Q: What does DFT (r2SCAN) give for tetragonal Pt8Li intermetallic [No. 139]?
A: The lattice parameter a is 8.274 Å, the lattice constant c is 3.896 Å, the ρ_calc is 19.52 g/cm^3 and the nearest-neighbor distance averaged over all atoms is 2.699 Å.

Task: estimate the MACE-MPA-0 (machine-learned potential) result for CoNi7Si2 [I4/mmm] (remark: not the ground state).
Answer: atomic volume 11.9 A^3/atom

Task: estimate the hybrid DFT (HSE06) result for triclinic Ge4RuP4 [No. 1] (uniaxial strain ∥ [100]: -0.75%).
Answer: longest center-to-vertex distance in the P coordination polyhedron 2.389 Å and ⟨ε_⊥⟩ 0.205 %

Q: What does SevenNet-0 (machine-learned potential) give for trigonal chromium titanium niobium nitride (CrTiNbN3) [No. 156]?
A: The lowest zone-center optical phonon frequency (negative if imaginary) is 89.07 cm⁻¹.

Q: What does DFT (PBEsol) give for RuPdSb [F-43m]?
A: The elastic modulus C44 is 55.43 GPa, the Poisson's ratio (Voigt–Reuss–Hill average) is 0.355, the polycrystalline longitudinal sound velocity is 4.883 km s⁻¹, the aggregate shear-wave velocity V_S is 2.317 km s⁻¹ and the Debye temperature from elastic constants is 295.2 K.

Q: What does hybrid DFT (HSE06) give for rhombohedral ordered Cd0.4Zn0.6Se0.6Te0.4 [No. 160] (P = 0.5 GPa)?
A: The computed minimum direct band gap is 0.872 eV.

Q: What does hybrid DFT (HSE06) give for tetragonal LaPd2Al2 intermetallic [No. 129] ((001)-plane biaxial strain: +1.5%, cell clamped out of plane)?
A: The N(E) within ~0.2 eV of E_F is 0.484 states/eV per atom, the E_strain is 5.517 meV/atom and the average of the two in-plane principal stresses (tension taken as positive) is 2.988 GPa.

Task: estimate the DFT (PBEsol) result for tetragonal ordered Cd0.4Zn0.6Se [No. 119] ((001)-plane biaxial strain: +3.6%, cell clamped out of plane).
Answer: computed minimum direct band gap 0.639 eV

Task: estimate the RPA@r2SCAN result for rhombohedral Mo2W5 intermetallic [No. 166].
Answer: formation energy per atom 0.01 eV atom⁻¹

Q: What does DFT (r2SCAN) give for tetragonal Y2AuZn3 intermetallic [No. 99]?
A: The lowest zone-center optical phonon frequency (negative if imaginary) is 64.27 cm⁻¹.

Task: estimate the DFT (r2SCAN) result for Pd3Ni13 [P-6m2] (at 10 GPa).
Answer: N(E) within ~0.4 eV of E_F 1.165 states/eV per atom, spin polarization around the Fermi energy -75.95 % and maximum local spin moment 0.835 μ_B

Task: estimate the DFT (r2SCAN) result for cubic strontium sulfide (SrS) [No. 221] (P = 3 GPa).
Answer: atomic volume 23.2 A^3/atom
Experimentally, SrS (Fm-3m) at ambient pressure has a volume of 27.27 Å³/atom (diffraction).